DFT results

We ran HSE06@PBE on tetragonal Rb2Ca2AsSb [P4mm, no. 99] and found that its theoretical band gap is 2.12 eV.
When trigonal ordered Sn0.5Si0.5As [P3m1, no. 156] is calculated with DFT-PBEsol, the theoretical band gap is 0.00 eV.
We ran HSE06@PBE on hexagonal YCl3 [P63/m, no. 176] (at 2 gigapascals) and found that its theoretical band gap is 5.58 eV.
When trigonal Ti2NbCu3 [P3m1, no. 156] is calculated with r2SCAN+SOC, the theoretical band gap is 0.00 eV.
When monoclinic VPtSe2Te2 [Pm, no. 6] is calculated with DFT-HSE06, the theoretical band gap is 0.00 eV.
We ran GW (G₀W₀@PBEsol) on Sn3Si5 [P-43m] (+2.4% uniaxial strain along [111]) and found that its theoretical band gap is 0.64 eV.
We ran HSE06@PBE on monoclinic ordered Sn0.0625Ge0.1875Si0.75 [Cm, no. 8] (remark: doubtful: the step to a band edge, which was taken from another method's bands, may not hold here) and found that its theoretical band gap is 0.84 eV.
When In2AlP2As [P3m1] (+3% biaxial strain in the (0001) plane, other dimensions held) is calculated with HSE06@PBE, the theoretical band gap is 1.03 eV.
We ran DFT-PBE on monoclinic NiAl2 [C2/m, no. 12] and found that its theoretical band gap is 0.00 eV.
We ran B3LYP on tetragonal In3As2Sb [I-4m2, no. 119] and found that its theoretical band gap is 0.46 eV.
We ran HSE06@PBE on a two-dimensional structure of GeBi2Te4 (uniaxially strained in-plane by +0.5%, normal to a shortest lattice vector) and found that its theoretical band gap is 0.70 eV.
When tetragonal KNiPS4 [P42/mnm, no. 136] is calculated with DFT-PBE, the theoretical band gap is 0.84 eV.
When rhombohedral ordered In0.5Al1.5O3 [R3, no. 146] is calculated with DFT-r2SCAN, the theoretical band gap is 4.49 eV.
When stishovite (SiO2) [P42/mnm] (+1.2% shear strain between [100] and [001]) is calculated with HSE06@PBE, the theoretical band gap is 7.84 eV. Experimentally, unstrained SiO2 (P42/mnm) has an optical gap of 8.75 eV (single crystal, 290 K, optical absorption threshold).
When AlP [P-6m2] is calculated with HSEsol, the theoretical band gap is 0.00 eV. Measurements on AlP (phase not stated) find a band gap of 2.45 eV (approximate).
We ran DFT-PBE on trigonal Pb3C2Ge [P3m1, no. 156] and found that its theoretical band gap is 0.00 eV.